Relaxed structures from a DFT study of interstitial Au in Dy2O3 (Ia-3)

They can include metastable forms and reference structures, such as a clean host or a free molecule. Learned potentials proposed many of the starting structures, and made any amorphous part.

A periodic cell (AuDy64O96, charge -1), relaxed in r2SCAN with forces of up to 0.13 eV/Å left:
161
Lattice="-10.5989 -10.5989 0 -10.5989 0 -10.5989 0 -10.5989 -10.5989" pbc="T T T"
O -12.132 -11.974 -20.14
O -14.856 -14.419 -19.803
O -17.26 -16.945 -19.681
Dy -13.584 -15.931 -18.516
Dy -12.876 -10.605 -18.505
Dy -10.586 -7.966 -18.192
Dy -15.854 -13.311 -18.142
O -17.254 -14.902 -17.375
O -14.498 -11.66 -17.372
O -9.224 -9.552 -17.367
O -16.934 -19.707 -17.255
O -14.829 -17.423 -17.245
O -11.635 -12.087 -17.241
O -19.696 -17.278 -16.922
O -14.363 -14.558 -16.904
O -12.076 -9.238 -16.911
Dy -13.231 -18.223 -15.867
Dy -15.872 -15.944 -15.874
Dy -18.55 -13.649 -15.867
Dy -13.207 -12.921 -15.866
Dy -10.567 -10.613 -15.875
Dy -7.934 -8.305 -15.885
Dy -15.842 -10.611 -15.848
O -17.362 -17.303 -14.86
O -14.404 -19.835 -14.835
O -12.071 -14.532 -14.817
O -9.077 -11.963 -14.795
O -14.373 -9.242 -14.834
O -16.906 -14.422 -14.564
O -11.656 -6.798 -14.551
O -11.633 -17.398 -14.503
O -14.809 -12.104 -14.513
O -9.545 -9.111 -14.513
O -14.518 -16.974 -14.359
O -19.842 -14.856 -14.429
O -9.218 -14.861 -14.373
O -11.941 -11.653 -14.372
O -6.659 -9.564 -14.383
Dy -10.572 -13.253 -13.555
Dy -15.906 -18.566 -13.52
Dy -18.192 -15.872 -13.314
Dy -2.963 -10.606 -13.285
Dy -12.926 -5.304 -13.27
Dy -12.916 -15.898 -13.214
Dy -13.562 -10.611 -13.217
Dy -8.259 -10.592 -13.231
Dy -10.593 -18.565 -12.888
Dy -15.886 -13.253 -12.909
Dy -5.285 -13.293 -12.921
Dy -10.649 -7.942 -12.937
O -9.329 -6.238 -12.177
O -11.97 -20.16 -12.084
O -9.223 -16.966 -12.083
O -14.532 -14.829 -12.052
O -6.592 -11.682 -12.062
O -17.244 -11.648 -12.061
O -11.952 -9.575 -12.064
O -11.606 -14.419 -11.957
O -20.166 -12.11 -11.972
O -14.807 -9.085 -11.967
O -6.378 -6.706 -11.982
O -11.7 -3.8 -11.994
O -9.509 -12.071 -11.923
O -4.24 -9.18 -11.921
O -17.425 -14.495 -11.825
O -3.697 -12.051 -11.712
O -9.16 -9.119 -11.704
O -12.151 -6.687 -11.682
O -12.097 -17.277 -11.62
O -6.789 -14.545 -11.614
O -14.382 -11.96 -11.634
Dy -8.093 -7.291 -10.708
Dy -7.944 -18.217 -10.581
Dy -10.581 -15.913 -10.585
Dy -13.217 -13.581 -10.601
Dy -7.912 -12.925 -10.553
Dy -5.014 -10.821 -10.551
Dy -15.889 -10.573 -10.595
Dy -10.589 -10.588 -10.553
Dy -13.234 -8.298 -10.575
Dy -2.654 -8.272 -10.576
Dy -15.895 -5.321 -10.577
Dy -10.71 -5.262 -10.591
Dy -13.24 -3.042 -10.584
Dy -10.573 -0.043 -10.598
Dy -18.419 -13.03 -10.451
Dy -5.441 -5.131 -10.435
Au -7.456 -9.747 -10.132
O -9.328 -3.88 -9.639
O -9.08 -14.548 -9.546
O -12.06 -11.96 -9.548
O -17.379 -9.181 -9.542
O -14.388 -6.677 -9.532
O -3.847 -6.675 -9.511
O -9.543 -17.412 -9.207
O -14.66 -14.373 -9.192
O -16.86 -11.899 -9.175
O -11.612 -9.099 -9.206
O -1.055 -9.106 -9.212
O -9.634 -6.688 -9.23
O -6.74 -3.896 -9.153
O -11.92 -14.891 -9.089
O -6.298 -12.167 -9.144
O -3.931 -9.581 -9.065
O -14.501 -9.531 -9.089
O -6.738 -6.599 -9.081
O -12.033 -4.255 -9.078
O -9.219 -1.051 -9.066
O -9.22 -11.705 -9.019
Dy -10.609 -13.281 -8.271
Dy -15.887 -7.959 -8.274
Dy -10.613 -2.651 -8.288
Dy -5.282 -7.964 -8.243
Dy -8.193 -5.146 -8.053
Dy -2.972 -5.307 -7.954
Dy -8.28 -15.916 -7.936
Dy -18.187 -10.589 -7.945
Dy -12.914 -10.612 -7.929
Dy -7.669 -10.798 -7.658
Dy -5.445 -2.793 -7.716
Dy -10.552 -7.925 -7.593
O -14.526 -11.65 -6.799
O -11.956 -6.357 -6.775
O -1.368 -6.372 -6.795
O -9.542 -14.418 -6.673
O -11.644 -12.111 -6.662
O -9.234 -9.59 -6.729
O -6.369 -9.197 -6.687
O -4.272 -6.845 -6.658
O -9.547 -3.783 -6.673
O -6.721 -4.353 -6.568
O -12.087 -9.229 -6.331
O -9.091 -6.693 -6.316
O -3.83 -3.976 -6.34
O -6.82 -1.402 -6.337
O -6.712 -12.067 -6.203
Dy -13.289 -12.934 -5.34
Dy -10.625 -10.606 -5.262
Dy -7.951 -8.29 -5.27
Dy -2.647 -7.624 -5.297
Dy -10.559 -5.317 -5.301
Dy -5.297 -5.32 -5.255
Dy -0.017 -5.302 -5.308
Dy -7.936 -3.014 -5.261
Dy -5.293 -0.044 -5.325
O -9.095 -11.986 -4.267
O -1.508 -3.941 -4.274
O -6.791 -6.707 -4.202
O -9.545 -9.119 -3.897
O -6.337 -3.837 -3.863
O -4.256 -1.517 -3.934
O -11.975 -11.67 -3.806
O -6.65 -9.583 -3.787
O -3.917 -6.391 -3.782
Dy -10.598 -13.256 -2.979
Dy -5.29 -7.971 -2.965
Dy -8.278 -10.649 -2.607
Dy -7.603 -5.323 -2.621
O -3.939 -4.293 -1.483
O -6.335 -6.816 -1.347
O -9.095 -9.245 -1.022

A periodic cell (AuDy32O48, charge -3), relaxed in r2SCAN with forces of up to 0.21 eV/Å left:
81
Lattice="0 0 -10.5989 0 10.5989 0 10.5989 0 0" pbc="T T T"
Dy 7.967 2.279 -10.581
Dy 0.167 0.024 -10.481
Dy 5.154 5.419 -10.448
Dy 2.822 8.137 -10.441
Au 3.23 0.971 -10.099
O 1.292 6.661 -9.688
O 6.742 3.875 -9.536
O 9.122 9.203 -9.54
O 9.545 1.477 -9.197
O 0.938 3.935 -9.229
O 6.538 6.785 -9.198
O 6.699 0.991 -9.101
O 3.868 4.007 -9.107
O 9.196 6.246 -9.116
O 3.87 6.68 -9.139
O 4.381 9.262 -9.121
O 1.384 9.33 -8.941
Dy 5.259 2.528 -8.312
Dy 10.547 7.843 -8.292
Dy 2.403 5.408 -8.082
Dy 7.617 5.197 -7.968
Dy 8.32 10.544 -7.918
Dy 0.143 2.585 -7.653
Dy 5.184 7.729 -7.691
Dy 2.853 10.369 -7.702
O 9.255 4.175 -6.823
O 6.724 9.486 -6.81
O 1.363 0.945 -6.657
O 4.257 1.364 -6.675
O 6.331 3.661 -6.696
O 1.061 6.752 -6.691
O 3.889 6.145 -6.581
O 9.575 9.049 -6.645
O 9.147 1.312 -6.317
O 1.532 3.852 -6.32
O 6.797 6.539 -6.337
O 3.9 9.045 -6.225
Dy 2.68 2.237 -5.279
Dy 7.954 2.904 -5.32
Dy 0.029 5.221 -5.344
Dy 5.317 5.156 -5.274
Dy 2.671 7.501 -5.251
Dy 7.952 8.194 -5.34
Dy 5.363 10.503 -5.322
Dy 0.018 10.539 -5.222
O 6.829 1.296 -4.258
O 9.124 6.603 -4.273
O 3.837 3.806 -4.224
O 1.557 9.187 -4.205
O 9.532 3.755 -3.98
O 6.405 9.024 -3.971
O 1.073 1.45 -3.908
O 4.308 6.681 -3.944
O 3.977 0.953 -3.821
O 6.678 4.127 -3.764
O 1.36 6.305 -3.83
O 9.272 9.448 -3.797
Dy 0.07 7.927 -2.941
Dy 5.257 2.533 -2.834
Dy 3.009 5.263 -2.712
Dy 8.253 5.251 -2.673
Dy 7.701 10.544 -2.685
Dy 2.434 10.586 -2.507
Dy 10.541 2.589 -2.358
Dy 5.351 7.831 -2.376
O 1.259 4.3 -1.627
O 9.268 0.973 -1.463
O 4.062 9.34 -1.504
O 6.514 1.397 -1.389
O 4.265 3.931 -1.403
O 6.672 6.275 -1.448
O 9.529 6.763 -1.425
O 1.101 9.109 -1.313
O 1.375 1.436 -1.156
O 3.769 6.635 -1.218
O 6.946 9.101 -1.195
O 9.038 3.873 -1.1
Dy 2.509 3.264 -0.118
Dy 10.505 5.29 -0.034
Dy 8.002 7.558 -0.018
Dy 5.568 10.385 -0.027

A periodic cell (AuDy32O48, charge -3, atomic moments summing to 1.3 μB), relaxed in r2SCAN with forces of up to 0.16 eV/Å left:
81
Lattice="0 0 -10.5989 0 10.5989 0 10.5989 0 0" pbc="T T T"
Dy 7.971 2.266 -10.571
Dy 0.125 10.586 -10.505
Dy 5.156 5.406 -10.447
Dy 2.82 8.127 -10.439
Au 3.212 0.915 -10.067
O 1.292 6.652 -9.684
O 6.747 3.876 -9.52
O 9.129 9.187 -9.543
O 9.57 1.472 -9.2
O 0.962 3.896 -9.243
O 6.54 6.775 -9.199
O 6.693 0.99 -9.105
O 3.868 3.967 -9.106
O 9.206 6.241 -9.108
O 3.876 6.667 -9.145
O 4.388 9.266 -9.127
O 1.389 9.346 -8.952
Dy 5.303 2.551 -8.272
Dy 10.554 7.85 -8.281
Dy 2.413 5.395 -8.082
Dy 7.63 5.192 -7.947
Dy 8.319 10.533 -7.926
Dy 5.191 7.724 -7.697
Dy 2.853 10.353 -7.657
Dy 0.098 2.604 -7.632
O 9.266 4.179 -6.804
O 6.704 9.485 -6.815
O 1.341 0.972 -6.668
O 4.229 1.351 -6.698
O 6.356 3.653 -6.667
O 1.087 6.768 -6.702
O 3.9 6.142 -6.58
O 9.561 9.065 -6.642
O 9.123 1.33 -6.405
O 1.537 3.87 -6.337
O 6.8 6.547 -6.345
O 3.873 9.041 -6.239
Dy 2.68 2.256 -5.287
Dy 0.035 5.247 -5.341
Dy 5.344 5.165 -5.275
Dy 2.67 7.5 -5.251
Dy 7.956 8.199 -5.337
Dy 5.35 10.501 -5.316
Dy 10.53 0.033 -5.161
Dy 8.035 2.864 -5.23
O 6.72 1.32 -4.296
O 9.122 6.612 -4.282
O 3.852 3.823 -4.236
O 1.54 9.201 -4.204
O 9.591 3.858 -3.955
O 6.4 9.043 -3.97
O 1.155 1.462 -3.901
O 4.321 6.696 -3.941
O 3.967 0.959 -3.804
O 6.699 4.135 -3.753
O 1.377 6.311 -3.832
O 9.251 9.387 -3.789
Dy 0.059 7.914 -2.954
Dy 5.284 2.556 -2.903
Dy 7.737 0.023 -2.746
Dy 3.01 5.261 -2.714
Dy 8.277 5.261 -2.675
Dy 2.397 10.555 -2.567
Dy 10.469 2.505 -2.402
Dy 5.362 7.854 -2.37
O 1.259 4.303 -1.633
O 4.06 9.392 -1.494
O 9.248 0.912 -1.351
O 6.466 1.417 -1.389
O 4.238 3.88 -1.395
O 6.667 6.283 -1.449
O 9.536 6.75 -1.417
O 1.1 9.088 -1.319
O 1.393 1.427 -1.155
O 3.78 6.64 -1.224
O 6.965 9.121 -1.181
O 9.031 3.851 -1.1
Dy 2.482 3.251 -0.15
Dy 10.51 5.269 -0.04
Dy 8.002 7.549 -0.021
Dy 5.599 10.373 -0.045

A periodic cell (AuDy32O48, charge -2, atomic moments summing to 0.6 μB), relaxed in r2SCAN:
81
Lattice="0 0 -10.5989 0 10.5989 0 10.5989 0 0" pbc="T T T"
Dy 7.967 2.281 -10.583
Dy 0.125 10.588 -10.52
Dy 5.157 5.412 -10.446
Dy 2.818 8.126 -10.436
Au 3.201 0.921 -10.09
O 1.295 6.657 -9.678
O 9.122 9.203 -9.555
O 6.75 3.877 -9.528
O 9.562 1.472 -9.208
O 0.959 3.901 -9.235
O 6.536 6.782 -9.202
O 6.704 0.996 -9.095
O 3.872 3.981 -9.098
O 9.204 6.254 -9.11
O 3.874 6.67 -9.14
O 4.385 9.258 -9.116
O 1.39 9.365 -8.961
Dy 5.297 2.55 -8.286
Dy 10.559 7.853 -8.295
Dy 2.408 5.402 -8.075
Dy 7.625 5.211 -7.963
Dy 8.324 10.541 -7.919
Dy 5.188 7.721 -7.69
Dy 2.896 10.362 -7.679
Dy 0.106 2.602 -7.631
O 9.254 4.176 -6.819
O 6.717 9.495 -6.804
O 1.365 0.957 -6.687
O 4.247 1.362 -6.683
O 6.342 3.672 -6.685
O 1.067 6.758 -6.694
O 9.572 9.051 -6.652
O 3.892 6.147 -6.579
O 9.142 1.316 -6.324
O 1.525 3.855 -6.322
O 6.797 6.551 -6.34
O 3.883 9.05 -6.222
Dy 2.673 2.249 -5.282
Dy 7.966 2.913 -5.313
Dy 0.028 5.231 -5.341
Dy 5.325 5.176 -5.271
Dy 2.67 7.489 -5.25
Dy 7.949 8.201 -5.339
Dy 5.367 10.505 -5.309
Dy 0.01 10.54 -5.243
O 6.829 1.303 -4.256
O 9.12 6.608 -4.273
O 3.844 3.815 -4.23
O 1.547 9.185 -4.22
O 9.544 3.757 -3.973
O 6.398 9.031 -3.957
O 1.069 1.441 -3.917
O 4.309 6.689 -3.936
O 3.974 0.967 -3.801
O 6.686 4.131 -3.768
O 1.364 6.298 -3.827
O 9.264 9.462 -3.802
Dy 0.051 7.913 -2.955
Dy 5.291 2.56 -2.884
Dy 3.01 5.26 -2.711
Dy 8.26 5.252 -2.671
Dy 7.691 10.544 -2.685
Dy 2.394 10.545 -2.568
Dy 10.55 2.593 -2.358
Dy 5.34 7.841 -2.362
O 1.266 4.298 -1.616
O 9.264 0.974 -1.466
O 6.666 6.279 -1.454
O 4.05 9.393 -1.486
O 6.465 1.398 -1.374
O 4.246 3.878 -1.393
O 9.533 6.752 -1.423
O 1.086 9.097 -1.333
O 1.418 1.43 -1.158
O 3.773 6.635 -1.217
O 6.94 9.108 -1.168
O 9.043 3.869 -1.097
Dy 2.506 3.263 -0.117
Dy 10.507 5.285 -0.026
Dy 8.003 7.544 -0.018
Dy 5.587 10.375 -0.01

A periodic cell (AuDy32O48, atomic moments summing to 0.9 μB), relaxed in r2SCAN with forces of up to 0.11 eV/Å left:
81
Lattice="0 0 -10.5989 0 10.5989 0 10.5989 0 0" pbc="T T T"
Dy 5.326 10.571 -10.571
O 9.204 9.246 -9.711
O 3.812 1.35 -9.554
O 6.783 3.884 -9.567
O 1.524 6.667 -9.575
O 9.575 1.523 -9.228
O 1.057 3.793 -9.242
O 9.25 6.187 -9.204
O 6.187 6.691 -9.247
O 4.255 9.102 -9.2
O 6.697 1.044 -9.102
O 3.925 4.222 -9.102
O 1.414 9.567 -9.115
Dy 5.288 2.618 -8.293
Dy 0.097 7.951 -8.335
Dy 7.562 5.2 -7.953
Dy 2.31 5.283 -7.964
Dy 2.988 0.014 -7.933
Dy 8.335 0.097 -7.944
Au 7.949 7.948 -7.949
Dy 0.01 2.679 -7.604
Dy 5.202 7.945 -7.561
O 1.373 1.074 -6.795
O 9.2 4.254 -6.795
O 3.884 6.329 -6.782
O 4.242 1.504 -6.655
O 6.323 3.774 -6.669
O 1.044 6.794 -6.697
O 9.711 9.205 -6.65
O 6.648 9.71 -6.693
O 9.115 1.413 -6.329
O 1.486 3.946 -6.343
O 3.774 9.229 -6.322
O 6.693 6.65 -6.186
Dy 0.017 0.043 -5.274
Dy 5.274 0.018 -5.255
Dy 2.645 2.329 -5.291
Dy 7.933 2.988 -5.284
Dy 5.255 5.273 -5.281
Dy 10.572 5.325 -5.326
Dy 2.619 7.603 -5.288
Dy 7.943 8.334 -5.201
O 9.103 6.697 -4.254
O 6.795 1.373 -4.224
O 3.778 3.918 -4.227
O 1.504 9.242 -4.242
O 1.072 1.52 -3.918
O 9.554 3.811 -3.947
O 4.223 6.794 -3.925
O 6.33 9.115 -3.885
O 3.917 1.072 -3.777
O 6.655 4.241 -3.794
O 1.351 6.343 -3.812
O 9.229 9.575 -3.775
Dy 5.291 2.645 -2.969
Dy 0.015 7.964 -2.988
Dy 2.969 5.29 -2.654
Dy 8.293 5.288 -2.68
Dy 2.329 0.007 -2.644
Dy 7.604 0.009 -2.618
Dy 0.007 2.652 -2.329
Dy 5.284 7.932 -2.31
O 9.242 1.056 -1.504
O 1.381 4.225 -1.521
O 6.668 6.322 -1.523
O 3.947 9.553 -1.486
O 6.344 1.486 -1.351
O 4.226 3.777 -1.38
O 9.567 6.781 -1.414
O 1.075 9.101 -1.373
O 1.52 1.379 -1.071
O 9.102 3.924 -1.075
O 3.795 6.655 -1.057
O 6.795 9.199 -1.044
Dy 7.954 7.562 -0.097
Dy 0.044 0.024 -0.017
Dy 7.965 2.309 -0.015
Dy 2.654 2.968 -0.007
Dy 0.025 5.279 -0.043
Dy 5.281 5.254 -0.024
Dy 2.68 8.293 -0.01

A periodic cell (AuDy32O48, atomic moments summing to 0.8 μB), relaxed in r2SCAN with forces of up to 0.13 eV/Å left:
81
Lattice="0 0 -10.5989 0 10.5989 0 10.5989 0 0" pbc="T T T"
Dy 7.972 2.309 -10.581
Dy 10.569 10.49 -10.59
Dy 2.785 8.081 -10.457
Dy 5.176 5.418 -10.436
Au 3.038 0.583 -10.255
O 1.302 6.655 -9.649
O 9.089 9.185 -9.557
O 6.782 3.901 -9.506
O 9.574 1.457 -9.231
O 1.018 3.833 -9.235
O 6.532 6.803 -9.199
O 6.689 1.016 -9.097
O 3.903 3.935 -9.075
O 9.228 6.263 -9.098
O 3.886 6.702 -9.139
O 4.299 9.383 -9.149
O 1.368 9.459 -9.022
Dy 10.571 7.867 -8.286
Dy 5.382 2.6 -8.215
Dy 2.425 5.392 -8.057
Dy 7.642 5.253 -7.943
Dy 8.313 10.545 -7.913
Dy 5.196 7.735 -7.677
Dy 0.049 2.632 -7.61
Dy 2.89 10.368 -7.613
O 9.248 4.193 -6.796
O 6.692 9.504 -6.815
O 1.345 1 -6.713
O 4.215 1.366 -6.727
O 6.369 3.706 -6.653
O 1.077 6.76 -6.7
O 9.563 9.064 -6.66
O 3.912 6.16 -6.583
O 6.774 6.59 -6.35
O 9.119 1.326 -6.33
O 1.517 3.87 -6.328
O 3.853 9.06 -6.229
Dy 2.661 2.279 -5.282
Dy 7.984 2.934 -5.288
Dy 0.033 5.243 -5.336
Dy 7.944 8.209 -5.341
Dy 5.369 10.515 -5.306
Dy 10.581 10.55 -5.26
Dy 5.341 5.213 -5.25
Dy 2.667 7.466 -5.249
O 6.822 1.314 -4.262
O 9.106 6.607 -4.276
O 1.522 9.17 -4.269
O 3.853 3.827 -4.231
O 6.388 9.048 -3.951
O 1.08 1.425 -3.885
O 9.58 3.749 -3.94
O 4.31 6.703 -3.917
O 3.965 0.973 -3.812
O 6.702 4.14 -3.764
O 1.372 6.278 -3.81
O 9.254 9.474 -3.809
Dy 0.026 7.884 -2.98
Dy 5.309 2.582 -2.934
Dy 3.018 5.245 -2.695
Dy 8.272 5.254 -2.659
Dy 2.365 10.482 -2.683
Dy 7.684 10.553 -2.714
Dy 5.338 7.853 -2.352
Dy 10.576 2.615 -2.346
O 1.326 4.246 -1.551
O 9.268 0.993 -1.497
O 6.663 6.288 -1.458
O 4.048 9.485 -1.465
O 6.417 1.409 -1.357
O 4.254 3.82 -1.363
O 9.559 6.724 -1.412
O 1.072 9.074 -1.374
O 3.786 6.641 -1.215
O 1.518 1.367 -1.057
O 9.074 3.866 -1.087
O 6.958 9.121 -1.146
Dy 2.567 3.2 -0.083
Dy 10.536 5.26 -0.004
Dy 8.011 7.512 -0.02
Dy 5.66 10.391 -0.043

A periodic cell (AuDy64O96, charge +3), relaxed in r2SCAN:
161
Lattice="-10.5989 -10.5989 0 -10.5989 0 -10.5989 0 -10.5989 -10.5989" pbc="T T T"
O -11.979 -11.865 -20.273
O -17.243 -16.887 -19.708
O -14.645 -14.224 -19.706
Dy -12.847 -10.409 -18.676
Au -13.249 -13.248 -18.548
Dy -13.65 -16.087 -18.42
Dy -10.569 -7.929 -18.199
Dy -16.146 -13.323 -18.147
O -14.448 -11.884 -17.575
O -11.852 -12.272 -17.389
O -9.255 -9.61 -17.387
O -16.961 -19.688 -17.269
O -17.35 -14.924 -17.335
O -14.863 -17.472 -17.229
O -12.098 -9.254 -16.966
O -19.713 -17.295 -16.934
O -14.518 -14.632 -16.823
Dy -7.961 -8.317 -15.89
Dy -13.245 -18.252 -15.836
Dy -15.969 -15.983 -15.831
Dy -18.595 -13.624 -15.848
Dy -10.597 -10.575 -15.848
Dy -13.335 -13.011 -15.687
O -9.131 -11.972 -14.867
O -14.403 -9.239 -14.881
O -14.422 -19.835 -14.837
O -17.459 -17.317 -14.793
O -12.099 -14.551 -14.823
O -11.632 -17.381 -14.541
O -16.961 -14.438 -14.501
O -14.911 -12.079 -14.527
O -9.614 -9.143 -14.535
O -11.652 -6.808 -14.513
O -14.553 -16.988 -14.36
O -19.836 -14.865 -14.386
O -9.224 -14.853 -14.415
O -12.003 -11.683 -14.43
O -6.7 -9.581 -14.406
Dy -15.937 -18.583 -13.558
Dy -10.587 -13.269 -13.575
Dy -2.977 -10.576 -13.269
Dy -12.899 -5.317 -13.263
Dy -18.223 -15.907 -13.216
Dy -12.922 -15.921 -13.228
Dy -13.598 -10.581 -13.233
Dy -8.298 -10.617 -13.236
Dy -10.56 -18.513 -12.939
Dy -15.914 -13.265 -12.892
Dy -5.312 -13.228 -12.922
Dy -10.618 -7.964 -12.895
O -11.944 -20.108 -12.137
O -9.198 -16.916 -12.091
O -14.532 -14.853 -12.098
O -17.26 -11.632 -12.111
O -6.674 -11.644 -12.082
O -11.983 -9.55 -12.096
O -9.259 -6.334 -12.054
O -11.647 -14.408 -11.968
O -20.136 -12.059 -11.996
O -9.562 -12.101 -11.974
O -14.845 -9.091 -11.983
O -4.267 -9.116 -11.956
O -11.586 -3.819 -11.97
O -6.371 -6.808 -11.945
O -12.075 -17.261 -11.66
O -14.399 -11.967 -11.662
O -3.8 -11.946 -11.673
O -9.109 -9.224 -11.658
O -17.395 -14.525 -11.634
O -6.767 -14.525 -11.629
O -12.094 -6.66 -11.615
Dy -13.162 -2.887 -10.809
Dy -2.654 -8.245 -10.66
Dy -7.937 -18.18 -10.606
Dy -10.598 -15.889 -10.599
Dy -13.248 -13.588 -10.596
Dy -18.501 -12.873 -10.649
Dy -7.972 -12.919 -10.602
Dy -15.884 -10.592 -10.606
Dy -10.608 -10.606 -10.589
Dy -5.309 -10.607 -10.594
Dy -13.249 -8.293 -10.589
Dy -7.947 -7.629 -10.581
Dy -10.558 -5.345 -10.63
Dy -5.299 -5.301 -10.592
O -12.101 -11.966 -9.55
O -17.383 -9.202 -9.563
O -3.807 -6.671 -9.563
O -9.107 -3.917 -9.575
O -9.104 -14.527 -9.544
O -6.794 -9.246 -9.549
O -14.4 -6.644 -9.531
O -1.035 -9.025 -9.268
O -9.537 -17.407 -9.228
O -14.852 -14.409 -9.23
O -16.921 -12.081 -9.241
O -6.367 -12.145 -9.209
O -11.645 -9.097 -9.227
O -9.568 -6.779 -9.221
O -9.147 -0.974 -9.161
O -11.967 -14.854 -9.102
O -9.231 -11.641 -9.108
O -14.531 -9.537 -9.106
O -3.92 -9.54 -9.099
O -6.679 -6.355 -9.092
O -12.049 -4.014 -8.921
Dy -10.61 -13.247 -8.281
Dy -15.928 -7.969 -8.298
Dy -5.3 -7.932 -8.291
Dy -10.351 -2.575 -8.349
Dy -7.627 -10.589 -7.955
Dy -2.984 -5.298 -7.956
Dy -8.329 -15.916 -7.948
Dy -18.168 -10.581 -7.95
Dy -12.915 -10.6 -7.942
Dy -8.271 -5.309 -7.943
Dy -10.599 -7.966 -7.607
Dy -5.289 -2.651 -7.616
O -14.53 -11.642 -6.796
O -9.219 -9.543 -6.806
O -11.978 -6.358 -6.799
O -1.368 -6.361 -6.791
O -6.668 -4.257 -6.79
O -9.576 -14.415 -6.657
O -11.645 -12.088 -6.668
O -6.331 -9.119 -6.677
O -4.253 -6.801 -6.671
O -9.531 -3.752 -6.689
O -6.795 -1.371 -6.354
O -6.791 -11.981 -6.323
O -12.091 -9.226 -6.334
O -9.104 -6.652 -6.349
O -3.797 -3.932 -6.348
Dy -13.249 -12.909 -5.302
Dy -10.599 -10.597 -5.306
Dy -5.341 -10.553 -5.268
Dy -7.951 -8.269 -5.317
Dy -2.649 -7.605 -5.309
Dy -10.589 -5.291 -5.304
Dy -5.29 -5.292 -5.309
Dy -0.014 -5.306 -5.292
Dy -7.926 -2.978 -5.295
Dy -5.3 -0.009 -5.299
O -9.102 -11.972 -4.264
O -6.79 -6.674 -4.239
O -1.499 -3.931 -4.236
O -9.527 -9.09 -3.952
O -6.336 -3.797 -3.924
O -4.251 -1.49 -3.929
O -11.965 -11.643 -3.8
O -6.639 -9.564 -3.843
O -3.915 -6.348 -3.802
Dy -10.583 -13.232 -3.006
Dy -5.28 -7.934 -3.003
Dy -8.274 -10.59 -2.682
Dy -7.6 -5.281 -2.662
O -3.896 -4.215 -1.467
O -6.284 -6.755 -1.363
O -9.038 -9.18 -1.105
Dy -10.529 -10.513 -0.067
Dy -5.301 -5.323 -0.05
